C11, by material and method

alpha-Fe2O3 (R-3c)
- measured: 355.9 GPa (single crystal, 298 K, ultrasonic)
- calculated, LDA: 447 GPa
- calculated, GGA-PBEsol: 284 GPa
- calculated, BEEF-vdW: 283 GPa
- calculated, PBE0: 372 GPa
- calculated, AM05: 278 GPa
- calculated, GGA-PBE: 282 GPa
- calculated, HSE06: 371 GPa
- calculated, MS2: 408 GPa

bcc Cr
- measured: 339.8 GPa (bcc, 298 K)
- measured: 350 GPa (bcc)
- measured: 346 GPa (single crystal)
- calculated, r²SCAN0: 216 GPa
- calculated, LDA: 573.3 GPa
- calculated, HSE06: 225 GPa
- calculated, SevenNet-l3i5 (machine-learned potential): 342.6 GPa
- calculated, PET-OMAD-S (machine-learned potential): 429.6 GPa
- calculated, GGA-PBE: 494.4 GPa
- calculated, GGA-PBEsol: 540 GPa
- calculated, BLYP: 385 GPa

Ba(NO2)2·H2O (P65)
- measured: 54.2 GPa (single crystal)
- calculated, r²SCAN: 60.6 GPa

chalcopyrite AgGaSe2 (I-42d)
- measured: 80.1 GPa (inelastic neutron scattering)
- calculated, GGA-PBEsol: 79.2 GPa
- calculated, revPBE: 61.8 GPa
- calculated, PBE0: 75.3 GPa
- calculated, r²SCAN: 76.8 GPa
- calculated, BEEF-vdW: 61 GPa
- calculated, r²SCAN0: 79.8 GPa
- calculated, r²SCAN+D3: 79 GPa
- calculated, HSE06: 74.3 GPa

Zn4B6O13 (I-43m)
- measured: 312.2 GPa (ultrasonic resonance)
- calculated, r²SCAN: 315 GPa

pyrochlore Tb2Ti2O7
- measured: 349.7 GPa (single crystal, 300 K, resonant ultrasound spectroscopy)
- calculated, r²SCAN: 364 GPa

alpha-TeO2
- measured: 56 GPa (paratellurite, single crystal, 293 K)
- measured: 55.9 GPa (paratellurite)
- calculated, MACE-MPA-0 (machine-learned potential): 47.99 GPa
- calculated, GGA-PBEsol: 58.65 GPa
- calculated, r²SCAN: 52.1 GPa

body-centered cubic Rb
- measured: 2.96 GPa (cubic, single crystal, 170 K)
- measured: 3.42 GPa (6 K)
- measured: 3 GPa (bcc, 298 K)
- measured: 2.89 GPa (single crystal, 298 K)
- calculated, r²SCAN: 3.1 GPa
- calculated, r²SCAN+rVV10: 3.41 GPa
- calculated, PBEsol+D3: 4.22 GPa
- calculated, GGA-PBEsol: 3.34 GPa
- calculated, LDA: 3.87 GPa
- calculated, vdW-DF: 7.51 GPa
- calculated, GGA-PBE: 3 GPa
- calculated, PET-OMat-S (machine-learned potential): 4.16 GPa

GdB6 (Pm-3m)
- measured: 467 GPa (single crystal, 200 K, ultrasonic)
- calculated, vdW-DF3-opt2: 471 GPa
- calculated, MACE-MPA-0 (machine-learned potential): 381.6 GPa
- calculated, r²SCAN: 488.4 GPa
- calculated, LDA: 501 GPa
- calculated, r²SCAN0: 503 GPa
- calculated, GGA-PBEsol: 479 GPa
- calculated, PBE0: 491 GPa
- calculated, HSEsol: 502 GPa

EuTiO3 (Pm-3m)
- measured: 307.2 GPa (cubic perovskite, single crystal, 288 K, resonant ultrasound spectroscopy)
- calculated, GGA-PBEsol: 367 GPa
- calculated, HSE06+D3: 393 GPa
- calculated, PBE0: 361 GPa
- calculated, LDA: 403 GPa
- calculated, r²SCAN: 365 GPa
- calculated, r²SCAN+D3: 377 GPa
- calculated, RPBE: 295 GPa
- calculated, HSE06: 359 GPa

CsCl-type TlBr
- measured: 37.6 GPa (cubic, single crystal, 298 K)
- calculated, GGA-PBEsol: 43.87 GPa
- calculated, GGA-PBE: 35.8 GPa
- calculated, LDA: 50.4 GPa
- calculated, r²SCAN: 42.2 GPa
- calculated, HSE06: 37.5 GPa
- calculated, vdW-DF-cx: 43.4 GPa
- calculated, rVV10: 43.5 GPa
- calculated, PBE0: 38.2 GPa

nitratine (NaNO3)
- measured: 54.6 GPa (nitratine, single crystal, 298 K)
- measured: 56.81 GPa (ultrasonic)
- calculated, LDA: 83.38 GPa
- calculated, GGA-PBEsol: 62.44 GPa
- calculated, PET-OMAD-S (machine-learned potential): 60.12 GPa
- calculated, MACE-MPA-0 (machine-learned potential): 50.96 GPa
- calculated, r²SCAN: 69.7 GPa

B2 TiCo (Pm-3m)
- measured: 203 GPa (rectangular parallelepiped resonance)
- calculated, GGA-PBE: 253.5 GPa
- calculated, PBE0: 284 GPa
- calculated, LDA: 237 GPa
- calculated, optB86b-vdW: 248 GPa
- calculated, r²SCAN: 276 GPa
- calculated, r²SCAN+D3: 287 GPa
- calculated, GGA-PBEsol: 233.2 GPa
- calculated, HSE06: 272 GPa

alpha-Ti (P63/mmc)
- measured: 162.4 GPa (hcp, single crystal, 298 K)
- measured: 162 GPa (hexagonal, single crystal, 298 K)
- measured: 160 GPa (single crystal)
- calculated, revPBE+D3: 196 GPa
- calculated, rVV10: 180 GPa
- calculated, RPBE: 170 GPa
- calculated, PBE0: 242 GPa
- calculated, GGA-PBE: 172.1 GPa
- calculated, PET-MAD-S 1.6 (machine-learned potential): 141.6 GPa
- calculated, AM05: 184 GPa
- calculated, revPBE: 172 GPa

hexagonal CdSe
- measured: 74 GPa (single crystal, 298 K)
- measured: 74.1 GPa
- measured: 74.6 GPa (hexagonal, 298 K, ultrasound)
- calculated, HSE06: 73.1 GPa
- calculated, GGA-PBEsol: 72.98 GPa
- calculated, PBE0: 73.7 GPa
- calculated, optB86b-vdW: 67.3 GPa
- calculated, PBEsol+D3(BJ): 77.21 GPa
- calculated, SevenNet-l3i5+D3(BJ) (machine-learned potential): 65.2 GPa
- calculated, r²SCAN: 72.6 GPa
- calculated, LAK: 73.18 GPa

calcite-type FeCO3
- measured: 229 GPa (by Brillouin spectroscopy)
- calculated, GGA-PBEsol: 239 GPa
- calculated, LDA: 266 GPa
- calculated, r²SCAN0: 238 GPa
- calculated, GGA-PBE: 205 GPa
- calculated, r²SCAN: 227 GPa
- calculated, HSEsol: 242 GPa
- calculated, PBE0: 217 GPa
- calculated, HSE06: 215 GPa